Calculated properties

- BaHfO2 [R3m]: DFT-PBEsol (remark: doubtful: the gap is so narrow that the bands may be crossed or inverted) calculated band gap Eg 0.03 eV
- Ga3Al2As5 [P1], neutral Al vacancy (site 1 of 2), 30-atom cell: DFT-PBEsol (remark: doubtful) net spin magnetic moment per cell 1 Bohr magnetons
- (010) AlNbO4 surface [Pnc2], t_film = 6.9 Å: DFT-PBEsol E_vac − E_VBM 7.56 eV
- NbTi3O8 [P2/m], neutral O monovacancy (site 3 of 4), supercell size: 24 atoms: GFN1-xTB (tight binding) electronic density of states near the Fermi level (within about 0.4 eV) 0.527 states/eV per atom
- SnPt2S3Se3 [Cm], sheet, 1-layer-thick film: PBE+D3(BJ) formation energy -0.31 eV per atom
- Mg2Ga3AlO8 [Imm2], Si on the Ga site (6-fold site), on 1 of 6 sublattice sites: TPSS (remark: doubtful: it includes the strain energy of another functional's geometry) energy of substitution 0.03 eV
- face-centered cubic Al: DFT (LDA) volume per atom 15.8 Å^3/atom; vs experiment: volume = 16.60 Å³/atom (diffraction)
- Pt2Ga3 [P-3m1]: DFT (r2SCAN) calculated band gap Eg 0.00 eV
- Cs2Ca2BrCl5 [I4/mmm]: PET-OMat-S+D3(BJ) (machine-learned potential) VRH shear modulus G 13.76 GPa, modulus of elasticity (Hill average) 34.97 GPa, highest Γ-point phonon frequency of the simulation cell 263.5 1/cm, Poisson's ratio (Voigt–Reuss–Hill average) 0.271, longitudinal sound velocity vl (polycrystalline) 3.757 km/s, transverse acoustic velocity vT in polycrystalline form 2.107 km/s
- Ba2Ca2HfTi3O12 [P-4]: PBE+U (remark: doubtful: it includes the strain energy of another functional's geometry) BaCaTi2O6–BaCaHf2O6 mixing energy (I-42m endmembers as reference) 4.197 meV/atom
- Ga4P3As [R-3m], Si on the As site, on 1 of 4 sublattice sites: DFT-PBE energy of substitution 0.92 eV
- MgZnSiO4 [Imma], neutral O monovacancy (next to 1 Mg, 1 Si and 2 Zn), 28-atom supercell, referenced to the pure elements: SevenNet-0 (machine-learned potential) E_form 5.47 eV
- (110) NaCl-type LaSe surface, t_film = 8.5 Å: DFT-PBE electronic density of states near the Fermi level (within about 0.2 eV) 0.574 states/eV per atom
- alpha-cristobalite SiO2: PBE0@PBE calculated width of the largest electronic gap close to EF 8.322 eV, calculated HOMO-LUMO gap 8.322 eV; vs experiment: SiO2 (phase not stated): band gap = 9.0 eV (indirect)
- Ca3MgF8 [Pm-3m]: WC (remark: doubtful: it includes the strain energy of another functional's geometry) CaF2–MgF2 mixing energy (Fm-3m endmembers as reference) 26.83 meV/atom
- Co3B [Pnma], (100) surface, 7.6 Å film: DFT-PBEsol WF 4.81 eV